Simulation summary

Calculations on InGa₂PSb₂ (space group P3m1) with DFT (PBEsol) (remark: doubtful; metallic, and in good metals electrons carry most of the heat; the lattice part leaves out scattering by electrons, so may be too high) yield a c-axis phonon thermal conductivity κph at T = 300 K of 4.651 W/(m·K).
Calculations on Al₂BAs₃ (space group P3m1) (at 4.5 GPa) with DFT (PBEsol) (remark: doubtful: two programs disagree under PBEsol) yield a c-axis phonon thermal conductivity κph at T = 300 K of 23.02 W/(m·K).
Calculations on 3R-WS₂ (space group R3m) (+2.4% uniaxial strain along [1-100]) with r2SCAN+D3(BJ) (remark: doubtful: two programs disagree under rev-vdW-DF2) yield a c-axis phonon thermal conductivity κph at T = 300 K of 3.286 W/(m·K). In the lab, unstrained WS2 (P63/mmc) shows a thermal conductivity of 2.9 W/(m K) (along c, 295 K, frequency-domain thermoreflectance).
Calculations on anatase-type ZrO2 (space group I41/amd) (+2.4% biaxial strain in the (110) plane) with DFT (PBEsol) (remark: doubtful: two programs disagree under PBEsol) yield a c-axis phonon thermal conductivity κph at T = 300 K of 7.628 W/(m·K). Experimentally, unstrained ZrO2 (phase not stated) has a thermal conductivity of 0.0195 W/(cm K) (ceramic, 298 K).
With DFT (r2SCAN), we obtain for In₃Al₂P₄Bi (space group R3m) (remark: doubtful) a c-axis phonon thermal conductivity κph at T = 300 K of 12.17 W/(m·K).
With DFT (PBEsol), we obtain for In4P2AsSb (space group P3m1) (remark: doubtful) a c-axis phonon thermal conductivity κph at T = 300 K of 8.571 W/(m·K).
Calculations on AlBN₂ (space group R3m) (at 5 GPa) with DFT (PBEsol) (remark: doubtful) yield a c-axis phonon thermal conductivity κph at T = 300 K of 42.95 W/(m·K).
With DFT (PBEsol), we obtain for Cd₃Hg₂S₅ (space group R3m) (remark: doubtful: two programs disagree under PBEsol) a c-axis phonon thermal conductivity κph at T = 300 K of 1.327 W/(m·K).